Calculated properties

We ran optB86b-vdW on zinc oxide (ZnO) and found that its elastic tensor component C33 is 209 GPa, its elastic tensor component C44 is 35.1 GPa and its elastic tensor component C66 is 38.4 GPa. Measurements on ZnO (P63mc) find a C33 of 210.9 GPa (single crystal, 300 K), a C44 of 44.3 GPa (wurtzite) and a C66 of 44.3 GPa (hexagonal, class 6mm). We ran optB86b-vdW on sillenite-type Bi₁₂O₂₀Ti and found that its elastic tensor component C33 is 126 GPa, its elastic tensor component C44 is 25.6 GPa and its elastic tensor component C66 is 25.6 GPa. Measurements on Bi12O20Ti (I23) find a C44 of 24 GPa (295 K). We ran revPBE+D3 on ferroelectric LiNbO₃ and found that its elastic tensor component C33 is 226 GPa, its elastic tensor component C44 is 55.9 GPa and its elastic tensor component C66 is 68.1 GPa. Experiment gives it a C33 of 245 GPa (single crystal, constant field), a C44 of 60.1 GPa (trigonal, single crystal, 293 K, ultrasonic) and a C66 of 75 GPa (single crystal). When PdCrO2 (R-3m) is calculated with BEEF-vdW, the elastic tensor component C33 is 432 GPa, the elastic tensor component C44 is 44.2 GPa and the elastic tensor component C66 is 68.1 GPa. When B2 AlFe is calculated with AM05, the elastic tensor component C33 is 283 GPa, the elastic tensor component C44 is 156 GPa and the elastic tensor component C66 is 156 GPa. When θ-Al₂Cu is calculated with RPBE, the elastic tensor component C33 is 166 GPa, the elastic tensor component C44 is 25.0 GPa and the elastic tensor component C66 is 39.4 GPa. When strontium indium arsenide (SrIn₂As₂) (P6₃/mmc) is calculated with HSE06+D3, the elastic tensor component C33 is 102 GPa, the elastic tensor component C44 is 32.4 GPa and the elastic tensor component C66 is 37.2 GPa. When zinc-blende BrCu is calculated with vdW-DF3-opt2, the elastic tensor component C33 is 56.5 GPa, the elastic tensor component C44 is 15.9 GPa and the elastic tensor component C66 is 15.9 GPa. Measurements on it find a C44 of 14.7 GPa. We ran r2SCANh on rock-salt ClLi and found that its elastic tensor component C33 is 60.9 GPa, its elastic tensor component C44 is 27.7 GPa and its elastic tensor component C66 is 27.7 GPa. As measured, ClLi (Fm-3m) has a C44 of 24.6 GPa (single crystal, 300 K). When half-Heusler CoHfSb is calculated with r2SCAN, the elastic tensor component C33 is 305 GPa, the elastic tensor component C44 is 80.9 GPa and the elastic tensor component C66 is 80.9 GPa. We ran revTPSS on rock-salt CeS and found that its elastic tensor component C33 is 260 GPa, its elastic tensor component C44 is 28.7 GPa and its elastic tensor component C66 is 28.7 GPa. We ran revTPSS on zinc-blende HgSe and found that its elastic tensor component C33 is 54.8 GPa, its elastic tensor component C44 is 20.1 GPa and its elastic tensor component C66 is 20.1 GPa. Measurements on it find a C44 of 22 GPa (single crystal, 298 K). When triclinic CuO₄W (P-1) is calculated with revPBE (remark: it relaxed far from the starting structure), the elastic tensor component C33 is 137 GPa, the elastic tensor component C44 is 53.7 GPa and the elastic tensor component C66 is 52.4 GPa. When hcp Tb (P6₃/mmc) is calculated with BEEF-vdW, the elastic tensor component C33 is 84.1 GPa, the elastic tensor component C44 is 22.7 GPa and the elastic tensor component C66 is 23.7 GPa. Experiment gives Tb (P63/mmc) a C33 of 74.39 GPa (α, close-packed hexagonal, single crystal, 300 K) and a C44 of 21.6 GPa (295 K, measured values compiled by Hearmon). When eulytite-type Bi₄Ge₃O₁₂ is calculated with HSE06+D3, the elastic tensor component C33 is 130 GPa, the elastic tensor component C44 is 46.2 GPa and the elastic tensor component C66 is 46.2 GPa. Experiment gives it a C44 of 43.6 GPa (single crystal, 298 K). We ran optB86b-vdW on β-AgI and found that its elastic tensor component C33 is 41.7 GPa, its elastic tensor component C44 is 3.7 GPa and its elastic tensor component C66 is 4.1 GPa. Experimentally, it has a C33 of 35.4 GPa (wurtzite, 298 K), a C44 of 3.7 GPa (wurtzite, 298 K) and a C66 of 3.99 GPa (wurtzite, 298 K). When MgAgAs-type ErPdSb is calculated with vdW-DF-cx, the elastic tensor component C33 is 162 GPa, the elastic tensor component C44 is 52.9 GPa and the elastic tensor component C66 is 52.9 GPa. We ran rev-vdW-DF2 on gahnite (Al₂O₄Zn) and found that its elastic tensor component C33 is 284 GPa, its elastic tensor component C44 is 140 GPa and its elastic tensor component C66 is 140 GPa. As measured, it has a C44 of 139 GPa (spinel, single crystal, 298 K, Brillouin scattering). When LiH (Fm-3m) is calculated with AM05, the elastic tensor component C33 is 86.1 GPa, the elastic tensor component C44 is 47.1 GPa and the elastic tensor component C66 is 47.1 GPa. Measurements on it find a C44 of 42.4 GPa (single crystal, ultrasonic sound velocity). We ran PBE on C15 ZrMo2 (Fd-3m) and found that its elastic tensor component C33 is 255 GPa, its elastic tensor component C44 is 63.9 GPa and its elastic tensor component C66 is 63.9 GPa. We ran PBE0 on C15 HfV₂ (Fd-3m) and found that its elastic tensor component C33 is 226 GPa, its elastic tensor component C44 is 62.3 GPa and its elastic tensor component C66 is 81.0 GPa. As measured, it has a C44 of 17 GPa (Laves C15, 200 K). When chalcopyrite P₂SiZn (I-42d) is calculated with r2SCAN+D4, the elastic tensor component C33 is 151 GPa, the elastic tensor component C44 is 78.5 GPa and the elastic tensor component C66 is 76.3 GPa. When LiIn (Fd-3m) is calculated with PBE, the elastic tensor component C33 is 34.6 GPa, the elastic tensor component C44 is 25.0 GPa and the elastic tensor component C66 is 25.0 GPa. As measured, it has a C44 of 26.66 GPa (single crystal, 293 K, ultrasonic). We ran r2SCAN+rVV10 on NaCl-type SeSr and found that its elastic tensor component C33 is 111 GPa, its elastic tensor component C44 is 22.9 GPa and its elastic tensor component C66 is 22.9 GPa.